Computed values

The (110) surface of half-Heusler NiMnSb (F-43m) (4.2 Å film) was studied in DFT-PBE, where its surface energy γ equals 1.16 J/m2.
A (101̄0)-oriented slab of Al₅GaN₆ (about 9 Å thick ({11-20} on the underlying hexagonal axes), with In for the outermost Al) was studied in DFT (LDA), where its calculated electronic band gap equals 1.19 eV.
the Si₂CGe (100) surface (Pmn2₁, orthorhombic) (10.0 Å film) was studied in PET-OMat-S (machine-learned potential), where its surface energy γ equals 0.52 J/m2.
the WMo (010) surface (Imma, orthorhombic) (6.7 Å film) was studied in DFT-PBE, where its calculated electronic band gap equals 0.00 eV.
Within r²SCAN+rVV10, K4PbO4 (P-1) is found to have a cell volume per atom of 20.6 Å3/atom. When it is measured, the volume is 20.79 Å³/atom (diffraction).
Within DFT-PBEsol, YZrB4 (Immm) (remark: doubtful: it includes the strain energy of another functional's geometry) is found to have an E_mix (ref. YB₂ and ZrB₂, both P6/mmm) of 21.45 meV/atom.
Within PET-OMat-S (machine-learned potential), Al₄Ga₂PAs₂Sb₃ (Pm, monoclinic) is found to have a formation energy of -0.27 eV/atom.
LaAg₂ (Imma, orthorhombic) was studied in RPBE+D3, where its density of states within about 0.4 eV of the Fermi energy equals 0.789 states/eV per atom.
Within DFT-PBE, a neutral La vacancy in LaAlO3 (I4/mcm) (40-atom cell) (remark: doubtful: the moment doesn't fit the electron count, so bands are partly filled on this k-mesh) is found to have a total spin magnetic moment of the cell of 1.235 μ_B and a largest local spin magnetic moment μ_spin of 0.060 μ_B.
Within PET-OMat-S (machine-learned potential), the (100) surface of HPbOBr (Pnma) (7.3 Å film) is found to have a surface energy γ of 0.24 J/m2.
A sheet of Ge2SSe (P21/m) (1 layer) was studied in rev-vdW-DF2, where its mean distance to the closest neighbouring atom equals 2.467 Å, its separation of the outermost nuclei along the surface normal equals 2.501 Å, its length of lattice vector a equals 3.838 Å and its unit cell dimension b equals 4.263 Å.
Fe2CoNi2 (Imm2) was studied in DFT (r2SCAN) (remark: doubtful: it includes the strain energy of another functional's geometry), where its formation energy equals -0.06 eV/atom.
A substitutional P impurity at the O site in pyrite-type HAlO₂ (1 in 16) was studied in DFT-PBE, where its total spin magnetic moment of the cell equals 1 μ_B and its largest local spin magnetic moment μ_spin equals 0.293 μ_B.
SnGeSTe (Cm, monoclinic) was studied in PET-OMat-S (machine-learned potential), where its cell volume per atom equals 27.3 Å3/atom.
the chalcopyrite copper gallium diselenide (110) surface (7.9 Å film) was studied in DFT-PBE (remark: doubtful: it includes the strain energy of another functional's geometry), where its surface energy γ equals 0.31 J/m2.
the Ni₂PI (010) surface (Cm, monoclinic) (7.4 Å film) was studied in DFT (LDA), where its density of states within about 0.2 eV of the Fermi energy equals 0.550 states/eV per atom.
Within DFT (LDA), the niobium gallium carbide (101̄0) surface (P6₃/mmc, hexagonal) (13.4 Å film) is found to have a mean distance to the closest neighbouring atom of 2.279 Å, a film thickness measured between the outermost atomic centers of 12.11 Å and a shortest interatomic distance d_min of 2.085 Å.
Within DFT-PBE, the α-cristobalite-like carbon dioxide (100) surface (P4₁2₁2, tetragonal) (10.2 Å film) is found to have a mean distance to the closest neighbouring atom of 1.323 Å, a film thickness measured between the outermost atomic centers of 11.12 Å and a shortest interatomic distance d_min of 1.184 Å.
Fe₂SbAsS₂ (P2₁, monoclinic) was studied in DFT-PBEsol (remark: doubtful), where its orientationally averaged effective hole mass (harmonic average) equals 1.118 m₀.
Within DFT (r2SCAN), InTaS2Se2 (P21/c) (remark: doubtful: it includes the strain energy of another functional's geometry) is found to have a formation energy of -0.63 eV/atom.
Within SevenNet-l3i5 (machine-learned potential), Ta₂MoCN₂ (Amm2, orthorhombic) (remark: without LO-TO splitting) is found to have a highest optical phonon frequency at Γ of 666 1/cm.
Within hybrid DFT (HSE06), an atomically thin sheet of Ge₄Te₃Se is found to have an electron affinity of 3.30 eV.
Within RPBE, neutral antisite Ru on the Sb sublattice in TaRuSb (F4̄3m, cubic) (24-atom cell) (remark: doubtful: the moment doesn't fit the electron count, so bands are partly filled on this k-mesh) is found to have a total spin magnetic moment of the cell of 0.771 μ_B and a largest local spin magnetic moment μ_spin of 0.284 μ_B.
Within r²SCAN+D3(BJ)-ATM, a neutral Si vacancy (site 1 of 3) in HfTiZr2Si4O16 (C2) (24-atom cell) is found to have a total spin magnetic moment of the cell of 4 μ_B and a largest local spin magnetic moment μ_spin of 0.741 μ_B.
C15 ZrV₂ (Fd3̄m, cubic) was studied in DFT (r2SCAN), where its density of states within about 0.4 eV of the Fermi energy equals 1.954 states/eV per atom.
Co₂Ni₂AlIn₃ (I4mm, tetragonal) was studied in DFT-PBEsol, where its magnetic moment per atom equals 0.17 μB per atom.
Within DFT-PBEsol, tetragonal perovskite barium metaplumbate is found to have a cell volume per atom of 15.6 Å3/atom. As measured, BaPbO3 (C2/m) has a volume of 15.47 Å³/atom (diffraction).
Within DFT-PBEsol, the BeCdZnSe₃ (112̄0) surface (P3m1, trigonal) (4.0 Å film) is found to have an E_vac − E_VBM of 6.01 eV.
Pd4Se3S5 (R3) was studied in DFT (r2SCAN), where its density of states within about 0.4 eV of the Fermi energy equals 0.544 states/eV per atom.
A substitutional Na impurity at the K site in KHg₂ (Imma, orthorhombic) (1 in 8) was studied in DFT-PBEsol, where its substitution energy equals 0.14 eV.
Within PBE+D4, the MgCdSSe (112̄0) surface (R3m, rhombohedral) (8.3 Å film) is found to have an E_vac − E_VBM of 6.15 eV.
the rock-salt tin selenide (001) surface (Fm3̄m, cubic) (9.1 Å film) was studied in DFT-PBEsol, where its calculated electronic band gap equals 0.31 eV. As measured, bulk SnSe (orthorhombic Pnma layered) has a band gap of 0.94 eV (powder, 300 K, diffuse reflectance).